We ran PBEsol on NbTa2Si6 [C222] and found that its cell volume per atom is 14 Å³ per atom. We ran PET-OMAD-S (machine-learned potential) on Ga2NiLa [Cmmm] (at a pressure of 9 GPa) and found that its cell volume per atom is 18 Å³ per atom. We ran PBEsol on zinc blende BP and found that its cell volume per atom is 12 Å³ per atom. Experiment gives it a volume of 11.68 Å³/atom (diffraction). We ran r2SCAN on AuPd [I4/mmm] and found that its cell volume per atom is 16 Å³ per atom. We ran PBEsol on Ti3WSi2Ge2 [Pm] ((001) plane strained biaxially by -3.6%) and found that its cell volume per atom is 14 Å³ per atom. We ran PBE on SnSi4 [Cm] and found that its cell volume per atom is 23 Å³ per atom. When CuBiSO [P4/nmm] is calculated with LDA, the cell volume per atom is 15 Å³ per atom. We ran Stillinger-Weber (force field) on Cd4Se3S [P-43m] ((001) plane strained biaxially by +1%) and found that its cell volume per atom is 27 Å³ per atom. When AlGaP2 [Pmm2] is calculated with GFN1-xTB (tight binding), the cell volume per atom is 22 Å³ per atom. When Al2GaN3 [Cm] is calculated with PBE, the cell volume per atom is 11 Å³ per atom. We ran LDA on Al2Ti [Cmmm] ((001) plane strained biaxially by +1.5%) and found that its cell volume per atom is 15 Å³ per atom. Experimentally, unstrained Al2Ti (Cmmm) has a volume of 16.09 Å³/atom (diffraction). When fcc In is calculated with optB86b-vdW, the cell volume per atom is 27 Å³ per atom. In experiments on In (I4/mmm), the volume is 26.14 Å³/atom (diffraction). We ran LDA on Al3InB2N6 [P3m1] and found that its cell volume per atom is 10 Å³ per atom. We ran LDA on TiMg2SiO6 [R3] (under uniaxial strain of +3% in the [0001] direction) and found that its cell volume per atom is 10 Å³ per atom. We ran PBE on rock salt KCl and found that its cell volume per atom is 33 Å³ per atom. Experiment gives it a volume of 31.08 Å³/atom (298 K, diffraction). We ran BLYP on GaPO4 [I-4] and found that its cell volume per atom is 16 Å³ per atom. Experiment gives GaPO4 (P3121) a volume of 12.60 Å³/atom (173 K, diffraction). We ran LDA on SnZnN2 [R3m] ((0001) plane strained biaxially by -1%) and found that its cell volume per atom is 13 Å³ per atom. We ran PET-OMAD-S+D3(BJ) (machine-learned potential) on zinc blende ZnSe [F-43m] and found that its cell volume per atom is 22 Å³ per atom. Experimentally, it has a volume of 22.76 Å³/atom (diffraction). When Ta3CN2 [Amm2] (+0.8% uniaxial strain along [100]) is calculated with PBEsol, the cell volume per atom is 12 Å³ per atom. We ran PBE on WNi2CoO6 [R3] (at a pressure of 8 GPa) and found that its cell volume per atom is 10 Å³ per atom. When Nb4HfC2N3 [R3m] ((0001) plane strained biaxially by +0.8%) is calculated with PBEsol, the cell volume per atom is 11 Å³ per atom. When BeSO4 [F-43m] is calculated with PBE+D3(BJ), the cell volume per atom is 15 Å³ per atom. Experimentally, BeSO4 (I-4) has a volume of 11.59 Å³/atom (diffraction). We ran PBE+U on NaVFeF7 [Cmcm] and found that its cell volume per atom is 13 Å³ per atom. We ran PBE on Y2O3 [P2_1/m] and found that its cell volume per atom is 14 Å³ per atom. Measurements on Y2O3 (Ia-3) find a volume of 14.87 Å³/atom (diffraction).